Simulation summary

Q: What does PBEsol give for a tetragonal BaPdGe<sub>3</sub>(100) slab (space group I4mm, no. 107) (9.1 Å thin film)?
A: The γ<sub>surf</sub> is 0.83 J m⁻².

Task: estimate the PBEsol result for Sn substituting for Ga in MgGaAlO4 (space group C2/m) (1 in 6).
Answer: substitution energy E<sub>sub</sub> 3.26 eV

Task: estimate the r²SCAN result for the (110) surface of galena (PbS) (space group Fm-3m) (8.3 Å film).
Answer: γ<sub>surf</sub> 0.29 J m⁻²

When Ag2MoO4 (Fd-3m) is measured, the formation enthalpy is -840.9 kJ/mol, or -1.245 eV per atom.
Q: What does r²SCAN give for cubic silver(I) molybdate (space group Fd-3m, no. 227)?
A: The formation enthalpy is -1.35 eV atom⁻¹.

Task: estimate the MACE-MPA-0 (machine-learned potential) result for MgPb3Te2SSe (space group P1).
Answer: ΔH<sub>mix</sub> relative to MgPb<sub>3</sub>S<sub>3</sub>Se (Cm) and MgPb<sub>3</sub>Te<sub>3</sub>Se (Cm) 17.93 meV per atom

Q: What does vdW-DF give for an orthorhombic NbFeGe(100) slab (space group Pnma, no. 62) (12.5 Å thin film) (remark: doubtful: it includes the strain energy of another functional's geometry)?
A: The γ<sub>surf</sub> is 2.30 J m⁻².

Task: estimate the r²SCAN result for the point defect Sn<sub>Al</sub> (4-fold site) in orthorhombic BaPt<sub>2</sub>Al<sub>2</sub> (space group Cmme, no. 67) (site fraction 1/12).
Answer: lattice parameter a 6.286 Å, b lattice parameter 6.503 Å, unit-cell parameter c 10.40 Å, mean distance between the dopant and its 4 nearest neighbours 2.724 Å and volumetric strain based on volume per atom 1.069 %

Q: What does PBEsol give for trigonal GaB<sub>3</sub>N<sub>3</sub>P (space group P3m1, no. 156) (remark: without LO-TO splitting)?
A: The highest-frequency Γ mode without LO–TO splitting is 1091 cm-1.

Task: estimate the PET-OMAD-S+D3(BJ) (machine-learned potential) result for rhombohedral Ta<sub>2</sub>W<sub>2</sub>O<sub>11</sub> (space group R-3m, no. 166).
Answer: bulk elastic modulus 56 GPa

Task: estimate the rev-vdW-DF2 result for orthorhombic VFe<sub>2</sub>C (space group Pna2<sub>1</sub>, no. 33).
Answer: density of states N(E) averaged over approximately E<sub>F</sub> ± 0.4 eV 0.976 states/eV per atom, spin polarization ratio near the Fermi energy -23.20 % and max. atomic spin moment m<sub>s</sub> 1.469 Bohr magnetons

Q: What does HSE06 give for a (100) film of YZnSn<sub>2</sub> (approximately 9 Å thick, with In on the outermost Sn sites) (remark: doubtful)?
A: The workfunction is 4.09 eV.

Task: estimate the r²SCAN result for a rhombohedral BeCd<sub>2</sub>ZnS<sub>4</sub>(11-20) slab (space group R3m, no. 160) (7.7 Å thin film).
Answer: theoretical min. direct gap 2.546 eV

Q: What does r2SCAN+SOC give for the point defect C<sub>i</sub><sup>0</sup> in monoclinic Ti<sub>3</sub>W<sub>5</sub> (space group C2/m, no. 12) (24-atom supercell)?
A: The density of states N(E) averaged over approximately E<sub>F</sub> ± 0.4 eV is 0.794 states/eV per atom.

Task: estimate the MACE-MPA-0 (machine-learned potential) result for Hf2VCN2 (space group P3m1).
Answer: atomic volume 10.9 Å³ per atom

Q: What does r²SCAN give for the point defect Mn<sub>Ti</sub> in beta-Ti<sub>3</sub>Au (space group Pm-3n, no. 223) (site fraction 1/24) (remark: doubtful: the cells may be in different spin or electronic states, so their differences needn't come from the stated change)?
A: The density of states N(E) averaged over approximately E<sub>F</sub> ± 0.4 eV is 0.828 states/eV per atom.

Task: estimate the PBEsol result for monoclinic Ta<sub>5</sub>Mo<sub>2</sub> (space group C2/m, no. 12).
Answer: formation enthalpy -0.13 eV atom⁻¹

Task: estimate the LDA result for a neutral Au vacancy in TiFe4Au (space group F-43m) (24-atom cell).
Answer: density of states N(E) averaged over approximately E<sub>F</sub> ± 0.4 eV 1.128 states/eV per atom, spin polarization ratio near the Fermi energy -9.08 %, net spin magnetic moment per cell 23.49 Bohr magnetons and max. atomic spin moment m<sub>s</sub> 1.750 Bohr magnetons

Task: estimate the BEEF-vdW result for a neutral Ta vacancy (site 2 of 2) in Ca3TaO6 (space group R-3) (40-atom cell).
Answer: density of states N(E) averaged over approximately E<sub>F</sub> ± 0.4 eV 0.111 states/eV per atom

Task: estimate the r²SCAN result for the point defect Ba<sub>La</sub><sup>0</sup> in rhombohedral BaLaNO (space group R3m, no. 160) (28-atom supercell).
Answer: theoretical maximum gap around the Fermi energy 1.237 eV and theoretical energy of the lowest unoccupied state relative to the highest occupied state 0.000 eV

Q: What does r²SCAN give for a trigonal CuSnSb(11-20) slab (space group P3m1, no. 156) (10.1 Å thin film)?
A: The theoretical E<sub>g</sub> is 0.00 eV.

Q: What does r2SCAN+rVV10 give for a wurtsalt ZnZrN<sub>2</sub>(11-20) slab (9.8 Å thin film)?
A: The EA is 2.00 eV.

Q: What does PBEsol give for a (001) film of TaNb<sub>11</sub> (approximately 15 Å thick, with Ti on the outermost Nb sites)?
A: The density of states N(E) averaged over approximately E<sub>F</sub> ± 0.2 eV is 1.372 states/eV per atom.

Task: estimate the BEEF-vdW result for tetragonal La<sub>2</sub>Ir<sub>2</sub>Pt<sub>2</sub>P<sub>3</sub> (space group I-4m2, no. 119).
Answer: density of states N(E) averaged over approximately E<sub>F</sub> ± 0.4 eV 0.392 states/eV per atom

Task: estimate the HSE06 result for monoclinic Ba<sub>4</sub>Zn<sub>2</sub>Bi<sub>3</sub>Sb (space group Cm, no. 8).
Answer: atomic volume 38.1 Å³ per atom